Simulation summary

Compound  Space group  System  measured  Functional  Volume [Å³ per atom]
TiSi (titanium monosilicide)  Cmmm  -0.8% [001] uniaxial strain  -  PBE  14.6
NiPtAgAl intermetallic  F-43m  -  -  PET-OMat-S (machine-learned potential)  14.5
V$_{3}$B$_{4}$ (vanadium boride)  Immm  (001) plane strained biaxially by +0.8%  unstrained V3B4 (Immm): volume = 8.62 Å³/atom (295 K, diffraction)  PBEsol  8.5
CoNiSi$_{2}$ (cobalt nickel silicide)  Pmc2$_{1}$  at 12 GPa  -  PBE  11.3
SnMoS$_{4}$ (tin molybdenum sulfide)  Imma  at 1 GPa  -  SevenNet-0 (machine-learned potential)  21.9
Sr2TiSnO6  Fm-3m  at 3 GPa  -  rigid-ion Morse (force field)  12.5
PtPd2NiGe2  P-4m2  -  -  LAK  15.5
TlAuBi$_{2}$ intermetallic  P4/mmm  -  -  PET-OMAD-S (machine-learned potential)  26.0
Ge$_{4}$SeSnTe$_{4}$  Cm  (010) plane strained biaxially by +2%  -  r2SCAN  29.0
WP (tungsten monophosphide)  P-6m2  -  WP (Pnma): volume = 14.39 Å³/atom (diffraction)  r2SCAN  14.5
NiCu  P-6m2  -  -  PBEsol  10.8
SrCo$_{2}$ZrO$_{6}$ (strontium cobalt zirconium oxide)  P4/mmm  at 3 GPa  -  PET-MAD-S 1.6 (machine-learned potential)  10.0